Y6SnGeC2 (Fm-3m)
functional: GAM
theoretical E_g: 0.00 eV

AgAlO2 (Pna21), +1.5% uniaxial strain along [001]
functional: mBEEF
volume per atom: 13.0 Å³/atom
experimental value: unstrained AgAlO2 (Pna21): volume 12.73 Å³/atom (diffraction)

Mg4AgAl (I422)
functional: PET-OMAD-S (machine-learned potential)
remark: without LO-TO splitting
highest Γ-point phonon frequency: 323 1/cm

Ti2GeSi2 (Immm)
functional: DFT (PBEsol)
compression modulus: 134 GPa

Ti3P (Pm-3n)
functional: hybrid DFT (HSE06)
DOS near E_F (about ±0.2 eV): 1.054 states/eV per atom

La3As2S (Immm)
functional: DFT (r2SCAN)
volume per atom: 28.4 Å³/atom

Cu3Co (Pmmm)
functional: SevenNet-0 (machine-learned potential)
compression modulus: 153 GPa

Al3NO3 (R-3m)
functional: DFT (LDA)
theoretical E_g: 4.22 eV

MgZn3Zr4Rh4 (I4mm), -2.4% [001] uniaxial strain
functional: HSE12s
volume per atom: 16.5 Å³/atom

beta-vanadia (P21/m), +2.4% isotropic strain within the (001) plane
functional: r2SCAN+D3(BJ)
lattice strain perpendicular to the (001) planes: -2.549 %

NBT (NaBiTi2O6) (Imm2)
functional: MS2
remark: doubtful: it includes the strain energy of another functional's geometry
formation energy from the elements: -2.58 eV per atom

aluminum orthovanadate (AlVO4) (F-43m)
functional: hybrid DFT (HSE06)
a: 7.923 Å
crystal density: 1.895 g/cm3
average nearest-neighbour interatomic distance: 1.696 Å
shortest bond length from V to its first coordination sphere: 1.686 Å
longest V bond length in the first coordination shell: 1.686 Å

ZrTiTe4 (P2/m), +5.4% shear strain between [010] and [100]
functional: DFT (LDA)
lowest zone-centre optic mode frequency (negative when imaginary): 81.57 1/cm

WMoPt4 (P4/mmm)
functional: TPSS
DOS near E_F (about ±0.4 eV): 0.700 states/eV per atom

Ti4CN3 (Pmmm)
functional: DFT (LDA)
DOS near E_F (about ±0.2 eV): 0.377 states/eV per atom

RhPt2Zn (Cmmm), -4.5% biaxial strain in the (001) plane, other dimensions held
functional: OFR2
DOS near E_F (about ±0.2 eV): 0.704 states/eV per atom
average electron speed at the Fermi level: 5.328 10⁵ m/s
elastic strain energy: 121.4 meV atom⁻¹
mean biaxial stress (tension positive): -33.95 GPa

NaCa2SbO (P4/mmm)
functional: SOGGA
lowest zone-centre optic mode frequency (negative when imaginary): 123.2 1/cm

LaNiZnGe (R3m)
functional: HSE12+SOC
DOS near E_F (about ±0.2 eV): 0.421 states/eV per atom
average electron speed at the Fermi level: 5.636 10⁵ m/s

Na2CdZrO4 (I-4)
functional: AK13
hole effective mass (harmonic mean over directions): 2.638 m0

Cd2ZrO4 (Imma)
functional: DFT (PBEsol)
lowest zone-centre optic mode frequency (negative when imaginary): 44.49 1/cm
mean clamped-ion dielectric constant: 4.894
static refractive index n(0) averaged over directions: 2.212

Sr3PbS4 (Pmmm)
functional: hybrid DFT (HSE06)
theoretical E_g: 2.88 eV

MgTlInSnS4 (I222)
functional: hybrid DFT (HSE06)
remark: doubtful: the cell and its end members may not have kept one structure
mixing energy relative to MgTl2SnS4 and MgIn2SnS4 in the I-42m structure: 1.308 meV atom⁻¹

Hf2TiS4Se2 (Cm)
functional: rVV10
remark: without LO-TO splitting
highest Γ-point phonon frequency: 311 1/cm

Zr4PdAg3 (P4/mmm)
functional: MACE-MPA-0 (machine-learned potential)
lowest zone-centre optic mode frequency (negative when imaginary): 46.47 1/cm